Calculations on Zr2Ga in I4/mcm, no. 140 with r2SCANh yield an a-axis length of 6.702 Å and a c lattice constant of 5.434 Å. Experiment gives it a = 6.712, c = 5.443 Å (CuAl2 type).

With HSEsol, we obtain for monoclinic EuPO4 an a-axis length of 6.296 Å, a b of 6.831 Å, a c lattice constant of 7.960 Å and an interaxial angle β of 126.18 degrees. When it is measured, b = 6.862 Å (diffraction, on the paper's own axes).